Within r²SCAN+D3(BJ), rhombohedral InSbSe3 [R3m, #160] (+1.5% equibiaxial strain in (0001), other strain components zero) (remark: without LO-TO splitting) is found to have a highest-frequency Γ mode without LO–TO splitting of 203 cm⁻¹. monoclinic Nb2MoGeSi5 [Cm, #8] was studied in PET-OMat-S (machine-learned potential) (remark: without LO-TO splitting), where its highest-frequency Γ mode without LO–TO splitting equals 371 cm⁻¹. Within DFT (LDA), cubic InB3P4 [P-43m, #215] (remark: without LO-TO splitting) is found to have a highest-frequency Γ mode without LO–TO splitting of 658 cm⁻¹. Within DFT (r2SCAN), rhombohedral ZnSnN2 [R3m, #160] (lattice fixed to that of ZnGeN2) (remark: without LO-TO splitting) is found to have a highest-frequency Γ mode without LO–TO splitting of 753 cm⁻¹. rhombohedral SrZrN2 [R-3m, #166] was studied in PET-OMat-S (machine-learned potential) (remark: without LO-TO splitting), where its highest-frequency Γ mode without LO–TO splitting equals 573 cm⁻¹. tetragonal LiLaW2Se8 [I-4, #82] was studied in PET-MAD-S 1.6 (machine-learned potential) (remark: without LO-TO splitting), where its highest-frequency Γ mode without LO–TO splitting equals 309 cm⁻¹. Within MACE-MPA-0 (machine-learned potential), orthorhombic Ta3CS2 [Amm2, #38] (remark: doubtful: it relaxed to a cell whose proportions differ from the given one's by over 8%; without LO-TO splitting) is found to have a highest-frequency Γ mode without LO–TO splitting of 444 cm⁻¹. Within PBE+D3(BJ), hexagonal WMoS2Te2 [P-6m2, #187] (uniaxial strain ∥ [0001]: -0.5%) (remark: without LO-TO splitting) is found to have a highest-frequency Γ mode without LO–TO splitting of 432 cm⁻¹. In2Ga2SSe3 [P3m1] (+2% biaxial strain in the (0001) plane, other dimensions held) was studied in PBE+D3(BJ) (remark: without LO-TO splitting), where its highest-frequency Γ mode without LO–TO splitting equals 274 cm⁻¹. orthorhombic TiTaCo2 [Pmm2, #25] was studied in SevenNet-0 (machine-learned potential) (remark: without LO-TO splitting), where its highest-frequency Γ mode without LO–TO splitting equals 206 cm⁻¹. Within vdW-DF, ZrO2 [P42/nmc] (remark: without LO-TO splitting) is found to have a highest-frequency Γ mode without LO–TO splitting of 616 cm⁻¹. As measured, it has a highest zone-centre phonon of 648 cm⁻¹ (tetragonal, powder, Raman spectroscopy). Within r²SCAN+D3(BJ), tetragonal BaSrTi2O6 [P4mm, #99] (uniaxial strain ∥ [100]: +2.4%, transverse dimensions constant) (remark: without LO-TO splitting) is found to have a highest-frequency Γ mode without LO–TO splitting of 776 cm⁻¹. tetragonal NaFeAs [P4/nmm, #129] (uniaxial strain ∥ [001]: -2%) was studied in DFT-PBE (remark: doubtful; without LO-TO splitting), where its highest-frequency Γ mode without LO–TO splitting equals 297 cm⁻¹. In the lab, unstrained NaFeAs (P4/nmm) shows a highest zone-centre phonon of 281 cm⁻¹ (single crystal, polarised Raman scattering). A 2D sheet of Sb2Se2Te (strained +1.5% along both in-plane axes) was studied in SevenNet-0 (machine-learned potential) (remark: without LO-TO splitting), where its highest-frequency Γ mode without LO–TO splitting equals 167 cm⁻¹. Within MACE-MPA-0+D3(BJ) (machine-learned potential), monoclinic In6P4SbAs [Cm, #8] (remark: without LO-TO splitting) is found to have a highest-frequency Γ mode without LO–TO splitting of 327 cm⁻¹. Within MACE-MPA-0 (machine-learned potential), tetragonal TiWO5 [I4mm, #107] (remark: without LO-TO splitting) is found to have a highest-frequency Γ mode without LO–TO splitting of 919 cm⁻¹. Within DFT-PBEsol, orthorhombic MgZnH3F [Amm2, #38] (remark: without LO-TO splitting) is found to have a highest-frequency Γ mode without LO–TO splitting of 1499 cm⁻¹. Within PET-MAD-S 1.6 (machine-learned potential), HfNbGe4 [F222] (remark: without LO-TO splitting) is found to have a highest-frequency Γ mode without LO–TO splitting of 249 cm⁻¹. Within MACE-MPA-0 (machine-learned potential), rhombohedral Cd2InGa3O8 [R-3m, #166] (remark: without LO-TO splitting) is found to have a highest-frequency Γ mode without LO–TO splitting of 636 cm⁻¹. Within DFT (r2SCAN), rhombohedral CdSnO3 [R32, #155] (remark: without LO-TO splitting) is found to have a highest-frequency Γ mode without LO–TO splitting of 641 cm⁻¹. orthorhombic WMoSi4 [Cmmm, #65] (-3% (100) biaxial strain) was studied in PET-OMAD-S (machine-learned potential) (remark: without LO-TO splitting), where its highest-frequency Γ mode without LO–TO splitting equals 474 cm⁻¹. rhombohedral Al2NP [R3m, #160] (+1.5% (0001) biaxial strain) was studied in DFT-PBE (remark: without LO-TO splitting), where its highest-frequency Γ mode without LO–TO splitting equals 629 cm⁻¹. Within PET-OMat-S (machine-learned potential), trigonal NaCsNbSe2 [P3m1, #156] (remark: without LO-TO splitting) is found to have a highest-frequency Γ mode without LO–TO splitting of 238 cm⁻¹. Within SevenNet-0 (machine-learned potential), orthorhombic NaZnHI2 [Pmmm, #47] (remark: without LO-TO splitting) is found to have a highest-frequency Γ mode without LO–TO splitting of 1315 cm⁻¹.